DFT results

1. triclinic Na2Mg(SO3)2·2H2O (P-1): HSE06 hybrid DFT calculated E_gap 6.64 eV
2. CdZnS2 (P-4m2): HSE06 hybrid DFT calculated smallest direct gap 2.54 eV
3. ScAu4 (I4/m), (110) surface: r2SCAN meta-GGA work function 4.79 eV
4. NiF3 (R-3): r2SCAN meta-GGA calculated smallest direct gap 1.03 eV
5. orthorhombic sodium monophosphide (NaP) (P2_12_12_1): r2SCAN meta-GGA V/N 21.3 Å^3/atom [measured: volume 21.60 Å³/atom (diffraction)]
6. trigonal BaNiTeO6(11-22) surface (P312), no spin: r2SCAN meta-GGA surface energy γ 1.07 J/m2
7. trigonal Hf4Sn2CN (P-3m1): r2SCAN meta-GGA ΔHf -0.96 eV/atom
8. monoclinic CaGd4O7 (C2/m): r2SCAN meta-GGA crystal density 7.49 g/cm^3, signed distance to the hull of all other phases (positive above) 93 meV per atom, energy of cohesion 6.72 eV/atom
9. cubic Rb2KFeF6(110) surface: r2SCAN+U surface energy γ 0.39 J/m2
10. monoclinic La3Nd2Sn4(010) surface (P2_1/c): r2SCAN+rVV10 work function 2.66 eV
11. orthorhombic SnGeS2 (Pmc2_1): r2SCAN meta-GGA net spin moment 0.00 Bohr magnetons per atom
12. LiNbO3-type LiUO3: r2SCAN+U calculated E_gap 2.38 eV
13. Sr3CdO4 (Cmmm): r2SCAN+rVV10 crystal density 5.75 g/cm^3, signed distance to the hull of all other phases (positive above) 30 meV per atom, energy of cohesion 4.90 eV/atom
14. tetragonal MgZnS2 (I-42d): r2SCAN meta-GGA V/N 21.1 Å^3/atom
15. tetragonal silver zinc tin sulfide (Ag2ZnSnS4) (I-4): HSE06 hybrid DFT calculated E_gap 1.69 eV
16. cubic antiperovskite Sr3SnO: QSGW calculated E_gap 0.37 eV
17. Na4CdP2 (R-3m): r2SCAN meta-GGA V/N 26.3 Å^3/atom
18. monoclinic Ca7Cu16ZnS16 (C2): r2SCANh crystal density 4.54 g/cm^3, signed distance to the hull of all other phases (positive above) 29 meV per atom
19. Ag3BiTe4 (C2/m): r2SCANh ΔHf -0.09 eV/atom
20. monoclinic Cs12Hg11SnSb12Se36 (Cm): HSEsol net spin moment 0.00 Bohr magnetons per atom
21. HfZr4TiSi4 (P4/m): r2SCAN meta-GGA rigidity modulus 100 GPa, Young's modulus E 243 GPa
22. sinoite (disilicon dinitride oxide), silver at an interstitial site: r2SCAN, against HSE06's band edges donor ionisation energy (EC − ED) 1.66 eV, min(ET − EV, EC − ET) for the deepest defect level 1.66 eV, acceptor energy level EA measured from the top of the valence band 4.95 eV
23. cubic MgAg2Zn(111) surface (Fm-3m): r2SCAN+rVV10 surface energy γ 1.33 J/m2
24. monoclinic Lu2Mo4O15 (P2_1/c), silver at an interstitial site: the study of a defect (r2SCAN, against HSE06's band edges) formation energy of the defect with the Fermi level at mid-gap, under growth conditions that favour it 0.23 eV, formation energy of the interstitial with the Fermi level at midgap, referenced to the pure element 0.23 eV
25. triclinic Ba17CdCr12S36(2-10) surface (P1): r2SCAN meta-GGA surface energy γ 0.58 J/m2
26. wolframite indium niobate: G₀W₀@r2SCAN, before the exciton calculated fundamental gap from G0W0 without electron–hole interaction 5.06 eV
27. monoclinic LiSrGaN2 (C2/m): r2SCAN meta-GGA electronic contribution to the dielectric constant from r2SCAN 5.53
28. orthorhombic Ti2ZnN (Cmcm): r2SCAN meta-GGA rigidity modulus 111 GPa, Young's modulus E 272 GPa
29. orthorhombic MnFeSiO5 (Pnnm): r2SCAN+U ΔHf -2.33 eV/atom
30. hexagonal HoNiHg (P-62m): r2SCAN meta-GGA (remark: 4f moments left out) net spin moment 0.00 Bohr magnetons per atom
31. orthorhombic nitronium hexafluoroantimonate ((NO2)SbF6) (Cmmm): HSE06 hybrid DFT calculated E_gap 5.76 eV
32. tetragonal Ni4Cu2GeSi (P4/mmm): r2SCAN meta-GGA crystal density 8.67 g/cm^3, signed distance to the hull of all other phases (positive above) 73 meV per atom, energy of cohesion 4.60 eV/atom, electronic density of states at the Fermi level N(EF) 0.47 per eV per atom